DFT results

Formula  Space group  System  Method  Remark  V/N [Å³/atom]  observed
Mo2Fe3Al  P4/mmm  -  DFT-PBEsol  -  12.5  -
MnH₂ (manganese(II) hydride)  I4/mmm  -  rVV10  not the ground state  6.1  -
CsCu₂P  I4₁/amd  -  MACE-MPA-0 (machine-learned potential)  -  30.8  -
SrTiO3  R-3c  -  LAK  -  12.3  SrTiO3 (Pm-3m): volume = 11.85 Å³/atom (diffraction)
Hf3Zr6Ti3Fe2Se4  P31m  at 3 GPa  r²SCAN+rVV10  -  17.8  -
Ta₃Ti₂W₃  Immm  under uniaxial strain of -1.6% in the [001] direction  DFT (r2SCAN)  -  16.8  -
AsTaO₄  P4̄m2  -  DFT (r2SCAN)  -  11.1  -
LaSc₆InN₈  C2/m  -  DFT (r2SCAN)  -  12.6  -
Ti₄Pd₄Cu₄Ga₂AlIn  I4̄2m  -  DFT (r2SCAN)  -  14.6  -
PbCu₂O₃  Pmmn  -  MACE-MPA-0 (machine-learned potential)  doubtful: it relaxed to a cell whose proportions differ from the given one's by over 8%  15.7  -
Ge₂Sb₂Se₅  P3̄m1  P3̄m1-ordered, unlike-pair fraction 14%  rev-vdW-DF2  -  25.5  -
GePb₂  P3̄m1  -  DFT (r2SCAN)  -  28.9  -
SnP (tin monophosphide)  Cmc2₁  -  SevenNet-0+D3(BJ) (machine-learned potential)  -  26.0  -
CoNiSi4  Pmmn  +1.5% biaxial strain in the (100) plane  MACE-MPA-0 (machine-learned potential)  -  13.4  -
PbCaSn₂O₆  P4/mmm  -  hybrid DFT (HSE06)  -  13.2  -
Si₆H₁₄O₅  C2  at p = 3 GPa  rVV10  -  10.2  -
In₂Ga₂ZnCuO₈  Pm  under uniaxial strain of +2% in the [010] direction  DFT (r2SCAN)  -  11.7  -
BaSrPt₂O₆  P3m1  -  DFT (r2SCAN)  -  15.2  -
MgZrHg  P4/nmm  -  DFT (r2SCAN)  -  21.5  -
InI (indium monoiodide)  Fm3̄m  -  WC  -  39.1  InI (Cmcm): volume = 37.20 Å³/atom (diffraction)
A15 triniobium aluminide  -  at p = 1.5 GPa  r²SCAN+SOC  -  17.3  -
Ni₂GeO₄ (nickel orthogermanate)  Fd3̄m  under uniaxial strain of -3% in the [110] direction  rigid-ion Morse (force field)  -  10.0  -
Zr4NbC3N2  R-3m  -  PET-OMAD-S (machine-learned potential)  -  12.0  -
Ti₂Ag₃  Cmcm  -  EAM (force field)  -  17.6  -